Simulation summary

r2SCAN predicts that rhombohedral AuCrO2 [R-3m, rhombohedral] has a largest single-site spin moment (m_max) of 2.909 Bohr magnetons.

WC gives the (110) surface of zinc-blende CdS [F-43m] (18.6 Å film) a valence band maximum below the vacuum level of 6.03 eV. Measurements on CdS (phase not stated) find an ionisation energy of 6.7 eV (single crystal, (110) face, 1x1 surface).

SCAN predicts that monoclinic Hf2N6Nb2TiZr [C2, monoclinic] (remark: doubtful: it includes the strain energy of another functional's geometry) has an enthalpy of formation of -1.71 eV/atom.

PBEsol predicts that a (11-20)-oriented surface of rhombohedral MgTe2Zn [R3m, rhombohedral] (d_slab = 4.4 Å) has an E_vac − E_CBM of 3.06 eV.

PBEsol predicts that a (11-20)-oriented surface of trigonal As2InTi [P3m1, trigonal] (d_slab = 8.4 Å) has a vacuum work function of 4.75 eV.

LDA gives a (110)-oriented surface of diamond cubic elemental silicon (17.4 Å thick hydrogen-passivated film) an E_vac − E_CBM of 3.81 eV.

PBEsol predicts that cubic KNa4Rb3Te4 [P-43m, cubic] has an electron effective mass m* of 0.25 mₑ.

PBE+D3(BJ) gives a sheet of BiSbTe3 [P2/m] (2 layers) an E_vac − E_CBM of 4.34 eV.

HSE06@PBE predicts that monoclinic S2Se4Sn3 [C2/m, monoclinic] has a calculated Eg (direct) of 1.486 eV.

PBEsol gives a nanosheet of indium zinc sulfide (remark: doubtful) a vacuum work function of 6.63 eV.

PBEsol predicts that a (11-20)-oriented surface of rhombohedral copper aluminum telluride [R-3m, rhombohedral] (d_slab = 8.0 Å) has a calculated bandgap of 1.82 eV. In experiments on bulk CuAlTe2 (I-42d), the band gap is 2.06 eV.

rev-vdW-DF2 predicts that a nanosheet of monoclinic Hf3S8Ti [P2/m, monoclinic] (2 layers thick) has an energy of cleavage of 0.35 J m-2.

PBEsol gives C40 tantalum disilicide (remark: doubtful: it includes the strain energy of another functional's geometry) an enthalpy of formation of -0.59 eV/atom. Experimentally, TaSi2 (P6422) has a formation enthalpy of -119.2 kJ/mol (hexagonal).

RPBE predicts that tetragonal Si2Sn [I-4m2, tetragonal] (remark: doubtful: it includes the strain energy of another functional's geometry) has an enthalpy of formation of 0.17 eV/atom.

PBE gives a (001)-oriented surface of orthorhombic Ge2Si [Cmcm, orthorhombic] (6.6 Å thick hydrogen-passivated film) a z_max − z_min of the non-H nuclei in the slab of 4.059 Å and a shortest distance between non-H atoms of 2.379 Å.

PET-OMAD-S (machine-learned potential) predicts that a neutral Ta vacancy in Zr2TaCo2Si3 [Cmc21] (48-atom cell, from the pure elements) has an E_form of 3.11 eV.